* NiCu (P-6m2): DFT (LDA) (remark: doubtful: it includes the strain energy of another functional's geometry) formation energy 0.04 eV/atom
* Zr₄CN₃ (R-3m), neutral N_C center, periodic cell with 32 atoms: DFT-PBEsol density of states within about 0.4 eV of the Fermi level 0.289 states/eV per atom
* (100)-oriented Co₂NiSi₆ surface (I4/mmm), 7.5 Å thick film: DFT-r2SCAN density of states within about 0.2 eV of the Fermi level 0.510 states/eV per atom
* SnSSe (P6₃mc), two-dimensional structure, 2L: PBE+D3(BJ) (remark: doubtful) electron affinity 5.53 eV
* La₂ScFeO₆ (P-6m2): r2SCAN+rVV10 (remark: not the ground state) largest spin moment on one atom 3.691 μB
* CSi2 (C2/m), (010) surface, 4.8 Å film: non-SCC DFTB (tight binding) surface energy 1.69 J/m2
* CdZn₂SSe₂ (Cm): DFT (LDA) lowest optical phonon at the zone centre (negative if imaginary) 52.99 cm⁻¹
* TaNb2C3 (I4/mmm), (001) surface, 20.2 Å film: DFT-PBE work function 3.62 eV
* (110)-oriented B1 barium selenide surface, 6.9 Å thick film: DFT-PBEsol electron affinity 2.49 eV [observed: BaSe (cubic, Fm-3m): electron affinity 0.95 eV (298 K)]
* PdGa₂Al₂Ge (R3m): DFT-PBEsol formation energy -0.27 eV/atom
* (110)-oriented HfTaC₂ surface (P4/mmm), 4.5 Å thick film: DFT-PBEsol mean distance to the nearest neighbour 2.197 Å, distance between the film's outermost nuclei 2.306 Å, shortest distance between two atoms 2.139 Å
* romarchite (stannous oxide), two-dimensional structure, 1L: r2SCAN+rVV10 ionization potential 5.82 eV [observed: SnO (P4/nmm): ionisation energy 4.65 eV (film, p-type, measured in air, photoelectron spectroscopy in air)]
* Si2P2S (Cmc21), (010) surface, 9.4 Å film: SevenNet-0 (machine-learned potential) surface energy 0.51 J/m2
* PbSn (Pmma), (100) surface, 11.9 Å film: DFT-PBEsol work function 4.25 eV
* (11-20)-oriented ordered Mg₀.₅Zn₀.₅O surface (R3m), 6.5 Å thick film: DFT-PBEsol calculated band gap 2.10 eV [observed: Mg0.5Zn0.5O (alloy): band gap 4.5 eV (film)]
* ordered Ge₀.₂₅Si₀.₇₅C (P3m1), neutral V_Ge center, periodic cell with 32 atoms: DFT-PBEsol (remark: doubtful) net spin moment of the cell 0.487 μB, largest spin moment on one atom 0.214 μB
* SrAl₂Si₂ (P-3m1), Ga_Al center, 1 out of 12: PET-OMAD-S (machine-learned potential) substitution energy 0.13 eV
* ordered Sc₀.₅Al₀.₅N (P4/mmm), neutral Nᵢ center, periodic cell with 32 atoms: DFT-PBEsol (remark: doubtful: the moment doesn't fit the electron count, so bands are partly filled on this k-mesh) net spin moment of the cell 0.886 μB, largest spin moment on one atom 0.117 μB
* TiRuTe (F-43m), Sb_Te center, 1 out of 8: TASK (remark: doubtful: the moment doesn't fit the electron count, so bands are partly filled on this k-mesh) net spin moment of the cell 0.775 μB, largest spin moment on one atom 0.162 μB
* (0001)-oriented corundum-type indium(III) oxide surface, 9.7 Å thick film: DFT-PBE (remark: doubtful: it includes the strain energy of another functional's geometry) surface energy 1.09 J/m2
* Ga₄Al₄N₄AsP₃ (R3m): AM05 (remark: doubtful: it includes the strain energy of another functional's geometry) formation energy -0.37 eV/atom
* PbGeO3 (Cm): DFT (LDA) volume 14.3 Å³/atom [observed: PbGeO3 (R-3): volume 17.08 Å³/atom (293 K, diffraction)]
* Ac₂ZnPb (Fm-3m), La_Ac center, 1 out of 16: DFT-r2SCAN density of states within about 0.4 eV of the Fermi level 0.841 states/eV per atom
* RhCo (R-3m): AM05 magnetic moment 1.13 μB/atom